Task: estimate the TM result for cubic SrRuO3 [Pm-3m].
Answer: volume 12 Å³ per atom
Experimentally, SrRuO3 (Pnma) has a volume of 12.08 Å³/atom (diffraction).

Q: What does vdW-DF-C09 give for CdPbCaO2Br2 [Cm]?
A: The volume is 21 Å³ per atom.

Task: estimate the r²SCAN result for ZnIrY [Cmcm].
Answer: volume 19 Å³ per atom

Task: estimate the r²SCAN result for weberite-type TaY3O7 [C2221].
Answer: volume 13 Å³ per atom
Experiment gives it a volume of 13.17 Å³/atom (diffraction).

Task: estimate the GGA-PBEsol result for BaCa5Si2O2 [Imm2].
Answer: volume 22 Å³ per atom

Task: estimate the GGA-PBEsol result for ZnPtRhTa [I-4m2].
Answer: volume 15 Å³ per atom

Q: What does r²SCAN give for GaIn2AlO6 [P-6m2]?
A: The volume is 11 Å³ per atom.

Q: What does LDA give for InGaP2 [P3m1]?
A: The volume is 22 Å³ per atom.